crystal; symmetry; case; functional; remark; result; measured
mayenite electride (Ca6Al7O16); -; -; r²SCAN+rVV10; -; energy of formation -3.30 eV per atom; -
monoclinic PtCrSbO6; P2_1; gap: own, wavelength: 589, thickness: 50; r²SCAN+U; -; "calculated height of the onset of absorption above the band gap 0.12 eV; calculated Kane energy of the transition across the least direct gap 0.01 eV; refractive index at 589 nm 2.71; birefringence at 589 nm 0.083"; -
monoclinic BaSc2F8; C2/m; -; r²SCAN; -; "density 4.66 g/cm³; energy above competing phases 17 meV/atom; cohesive energy 5.79 eV/atom"; -
orthorhombic HfSnO4; Cmmm; -; r²SCAN; -; "electronic permittivity behind the polarons 4.18; static permittivity behind the polarons 16.4; mean energy of the longitudinal polar phonons 76 meV"; -
cubic In4Bi3As; Pm-3m; -; r²SCAN+rVV10; -; "density 8.47 g/cm³; energy above competing phases 153 meV/atom; cohesive energy 2.63 eV/atom; states at Fermi level 0.58 per eV per atom"; -
orthorhombic LiSn2Te3(101) surface; Immm; -; r²SCAN+rVV10; -; surface energy 0.40 J/m²; -
rhombohedral Er7IrI12; R-3; -; HSE; -; volume 38.0 Å³ per atom; -
cubic Fe6Sn23; Fm-3m; -; r²SCAN; -; net moment 0.00 μB per atom; -
Sr3WO6; Fm-3m; -; DD-r²SCANH with spin-orbit coupling; -; calculated band gap 5.30 eV; -
monoclinic Mg3CuGa3; C2/m; -; r²SCAN, from the Fermi surface; -; mean plasma frequency 5.62 eV; -
orthorhombic Y2Co3Al9; Cmcm; -; phonons alone in r²SCAN, at 300 K; -; "mean free path of electrons at 300 K in r2SCAN, with any correction for spin-orbit coupling 7.7 nm; phonon-limited resistivity at 300 K 35.38 μΩ cm"; -
tetragonal K2Nb5O9; P4/mmm; -; r²SCAN; -; "shear modulus 109 GPa; Young's modulus 277 GPa"; -
rhombohedral Bi2MgSnO6; R3; -; Meep, on r²SCAN with the gap of HSE06; -; "wire-grid extinction ratio at 248 nm 20.6 dB; wire-grid transmittance at 248 nm 48 %"; -
Sr2TmTaO6; Imm2; -; HSE; 4f levels left out; calculated band gap 5.09 eV; -
tetragonal LuZnAsO; P4/nmm; -; Boltzmann equation in r²SCAN; -; "share of the lattice thermal conductivity that is tunnelling between modes at 300 K by the Boltzmann equation in r2SCAN 3.06 %; ratio of the best direction's lattice thermal conductivity to the worst's at 300 K by the Boltzmann equation in r2SCAN 2.74; lattice thermal conductivity in its worst direction at 300 K by the Boltzmann equation in r2SCAN 2.23 W/(m K); mean width of the phonons, as a share of their frequency, at 300 K by the Boltzmann equation in r2SCAN 2.84 %; mean lattice thermal conductivity in r2SCAN at 300 K 4.8 W/(m K)"; -
orthorhombic CaPtZn2; Cmcm; -; r²SCAN; -; bulk modulus 58 GPa; -
rhombohedral SnP2Se6; R3; -; HSE; -; calculated least direct gap 1.36 eV; -
NaCl-type cadmium sulfide; -; -; HSE; -; calculated band gap 1.23 eV; CdS (P63mc): band gap = 2.42 eV
Sm-type thulium; -; -; r²SCAN; 4f moments left out; net moment 0.00 μB per atom; Tm (P63/mmc): saturation moment per atom = 7.12 μB (observed saturation moment)
monoclinic KVO2(TeO4)·H2O(001) surface; P2_1/c; -; r²SCAN; -; surface energy 0.28 J/m²; -
monoclinic AsSe2(10-1) surface; P2_1; -; r²SCAN+rVV10; -; ionization potential 5.59 eV; -
orthorhombic NbCuGe(101) surface; Pnma; -; r²SCAN; -; surface energy 1.93 J/m²; -
LiSnP; R-3m; -; r²SCAN; "without scattering by electrons; metallic, and in good metals electrons carry most of the heat; the lattice part leaves out scattering by electrons, so may be too high"; "lattice thermal conductivity along a at 300 K by the Boltzmann equation in r2SCAN 3.75 W/(m K); lattice thermal conductivity along b at 300 K by the Boltzmann equation in r2SCAN 3.75 W/(m K); lattice thermal conductivity along c at 300 K by the Boltzmann equation in r2SCAN 2.59 W/(m K); mean lattice thermal conductivity with one isotope of each element at 300 K by the Boltzmann equation in r2SCAN 3.44 W/(m K); lattice thermal conductivity in its best direction at 300 K by the Boltzmann equation in r2SCAN 3.75 W/(m K)"; -
Sr2Ir2Sn; C2/c; -; r²SCAN+rVV10; -; net moment 0.00 μB per atom; -
tetragonal BaLaBi(001) surface; I4/mmm; -; r²SCAN+rVV10; -; work function 1.97 eV; -
L10 PdAu; -; -; r²SCAN; -; bulk modulus 171 GPa; -
Mg2VI6; C2/m; temperature: 300; r²SCAN+U+rVV10; -; "share of the heat-carrying phonons' scattering that is by four-phonon collisions at 300 K by the Boltzmann equation in r2SCAN+U 9.0 %; free path beyond which half of the heat is carried at 300 K by the Boltzmann equation in r2SCAN+U 19.2 nm"; -
NaGeBO4; I-4; (100) surface; r²SCAN; -; ionization potential 6.74 eV; -
antiperovskite Ba3SnO; -; -; r²SCAN+rVV10; -; net moment 0.00 μB per atom; -
CaSO4; P6222; -; r²SCAN; -; static permittivity 5.9; CaSO4 (Cmcm): static permittivity = 5.66
tetragonal Cu2InBSe4; I-42m; -; hybrid HSE06, Reuss's bound at 300 K; -; Reuss bulk modulus at 300 K by HSE06 69.2 GPa; -
monoclinic Y2O2(O2); C2/m; -; a fit to the RPA's screening (on r²SCAN's bands); -; inverse range of the screening 1.46 Å⁻¹; -